Simulation summary

formula  space group  theory  result  experiment
C$_{5}$H$_{10}$N$_{2}$O$_{6}$  P2$_{1}$, monoclinic  r²SCAN+rVV10  bandgap pressure coefficient α$_{P}$ 3.8 meV/GPa; theoretical dE_g/d ln V -0.06 eV; theoretical dE_g^dir/d ln V -0.09 eV; modulus of hydrostatic compression 15.9 GPa  -
Ag$_{3}$BiF$_{7}$  Cm, monoclinic  r2SCAN meta-GGA  bandgap pressure coefficient α$_{P}$ 51.4 meV/GPa; theoretical dE_g/d ln V -2.14 eV; theoretical dE_g^dir/d ln V -2.64 eV; volume dependence of the magnetic moment, ∂ln m/∂ln V 0.23; modulus of hydrostatic compression 41.8 GPa  -
KBBF  R32, rhombohedral  r2SCAN meta-GGA  bandgap pressure coefficient α$_{P}$ 221 meV/GPa; theoretical dE_g/d ln V -6.14 eV; theoretical dE_g^dir/d ln V -6.20 eV; modulus of hydrostatic compression 27.7 GPa  bulk modulus = 32 GPa (synchrotron powder XRD to 9.7 GPa)
Cs2Sc2PaSe6  C2/m  r²SCAN+rVV10  bandgap pressure coefficient α$_{P}$ -79.5 meV/GPa; theoretical dE_g/d ln V 2.73 eV; theoretical dE_g^dir/d ln V 2.50 eV; volume dependence of the magnetic moment, ∂ln m/∂ln V 0.18; modulus of hydrostatic compression 34.3 GPa  -